Calculated properties

GGA-PBE run on Co3Cu4Ga (space group P3m1, no. 156) finished: density of states within about 0.2 eV of the Fermi energy = 0.565 states/eV per atom, spin polarisation near the Fermi level = -43.45 %, largest local magnetic moment (spin contribution) = 1.659 μB
r²SCAN run on Cd2Ge2N3I3 (space group R3) finished: density of states within about 0.2 eV of the Fermi energy = 0.221 states/eV per atom
GGA-PBEsol run on La2PdO4 (space group I4/mmm, no. 139), fixed La2CuO4 cell (remark: doubtful) finished: density of states within about 0.2 eV of the Fermi energy = 0.305 states/eV per atom
GGA-PBEsol run on VNbCN (space group P3m1, no. 156), (0001)-plane biaxial strain: -3% finished: density of states within about 0.2 eV of the Fermi energy = 0.433 states/eV per atom, average band velocity magnitude at EF = 3.850 10⁵ m/s, total energy per atom referenced to zero strain = 40.12 meV atom⁻¹, average in-plane stress (σxx + σyy)/2 (tensile > 0) = -23.04 GPa
r²SCAN run on AgCuIn4 (space group I422, no. 97), ε_[001] = +3%, uniaxial finished: density of states within about 0.2 eV of the Fermi energy = 0.380 states/eV per atom, total energy per atom referenced to zero strain = 1.851 meV atom⁻¹, stress along the uniaxial loading direction (positive for tension) = 0.641 GPa
r²SCAN run on Fe3MnPtNi (space group P4mm, no. 99), (001)-plane biaxial strain: -1.5% finished: density of states within about 0.2 eV of the Fermi energy = 0.436 states/eV per atom, spin polarisation near the Fermi level = -4.37 %, largest local magnetic moment (spin contribution) = 3.081 μB
GGA-PBEsol run on ZrTa3Si4 (space group Pmm2) (remark: doubtful) finished: density of states within about 0.2 eV of the Fermi energy = 0.441 states/eV per atom
r²SCAN run on Ca2TiCrO6 (space group P4/mmm, no. 123) finished: density of states within about 0.2 eV of the Fermi energy = 0.321 states/eV per atom, spin polarisation near the Fermi level = 100 %, largest local magnetic moment (spin contribution) = 2.017 μB
r²SCAN run on YAgOTe (space group R3m, no. 160) (remark: doubtful) finished: density of states within about 0.2 eV of the Fermi energy = 0.174 states/eV per atom
optB88-vdW run on WZrS3Se (space group P3m1) finished: density of states within about 0.2 eV of the Fermi energy = 0.288 states/eV per atom
r2SCAN+SOC run on Ag2CuSn (space group Pmn2_1, no. 31) finished: density of states within about 0.2 eV of the Fermi energy = 0.262 states/eV per atom
r²SCAN run on KTiOTe (space group Pmm2, no. 25) finished: density of states within about 0.2 eV of the Fermi energy = 0.193 states/eV per atom, average band velocity magnitude at EF = 2.117 10⁵ m/s, spin polarisation near the Fermi level = 52.03 %, largest local magnetic moment (spin contribution) = 0.925 μB
revPBE run on CoFe2Ni (space group Cmmm, no. 65) finished: density of states within about 0.2 eV of the Fermi energy = 0.899 states/eV per atom, average band velocity magnitude at EF = 2.982 10⁵ m/s, spin polarisation near the Fermi level = -60.03 %, largest local magnetic moment (spin contribution) = 2.670 μB
SCAN run on hcp nickel (space group P6_3/mmc, no. 194) finished: density of states within about 0.2 eV of the Fermi energy = 1.081 states/eV per atom, spin polarisation near the Fermi level = -74.18 %, largest local magnetic moment (spin contribution) = 0.819 μB, E − E_fcc = 51.99 meV atom⁻¹ [measured: Ni (Fm-3m): ordered moment 0.6 μB (for Ni, reduced to saturation at 0 K)]
GGA-PBE run on delta2-molybdenum mononitride finished: density of states within about 0.2 eV of the Fermi energy = 0.851 states/eV per atom
GGA-PBEsol run on CePd2Ga2 (space group P4/nmm, no. 129), (110)-plane biaxial strain: +1.5% (remark: doubtful: the average over energy may be far from the value at the Fermi level itself, and can even change the other way) finished: density of states within about 0.2 eV of the Fermi energy = 1.608 states/eV per atom
GGA-PBEsol run on TaMo2N3 (space group P-3m1), at 6 GPa finished: density of states within about 0.2 eV of the Fermi energy = 0.545 states/eV per atom
GGA-PBEsol run on CaCoNiAs2 (space group I-4m2), +1% biaxial strain in the (110) plane finished: density of states within about 0.2 eV of the Fermi energy = 0.773 states/eV per atom, spin polarisation near the Fermi level = -30.52 %, largest local magnetic moment (spin contribution) = 0.632 μB, total energy per atom referenced to zero strain = 0.836 meV atom⁻¹, average in-plane stress (σxx + σyy)/2 (tensile > 0) = 0.946 GPa
RPBE run on PtNiGeSi (space group Pm, no. 6) finished: density of states within about 0.2 eV of the Fermi energy = 0.360 states/eV per atom
GGA-PBEsol run on PdAuSn8 (space group C222), +0.75% biaxial strain in the (001) plane (remark: doubtful) finished: density of states within about 0.2 eV of the Fermi energy = 0.424 states/eV per atom, total energy per atom referenced to zero strain = 0.954 meV atom⁻¹
GGA-PBEsol run on HfWTi2Si4 (space group Pm, no. 6), ε_[010] = +1%, uniaxial finished: density of states within about 0.2 eV of the Fermi energy = 0.598 states/eV per atom, total energy per atom referenced to zero strain = 0.750 meV atom⁻¹, stress along the uniaxial loading direction (positive for tension) = 1.493 GPa
rSCAN run on B1 titanium(IV) carbide finished: density of states within about 0.2 eV of the Fermi energy = 0.131 states/eV per atom
SCAN run on Pt2Pd2GeSi3 (space group Pm, no. 6), under 10 GPa pressure finished: density of states within about 0.2 eV of the Fermi energy = 0.227 states/eV per atom
RPBE run on Ni2PClBr2, two-dimensional (2D) nanosheet, uniaxial ΔL/L0 = -1.5% along the in-plane direction orthogonal to a shortest lattice vector finished: density of states within about 0.2 eV of the Fermi energy = 0.407 states/eV per atom, spin polarisation near the Fermi level = 4.84 %, largest local magnetic moment (spin contribution) = 0.847 μB, 2D uniaxial stress σ (positive in tension) = -0.770 N/m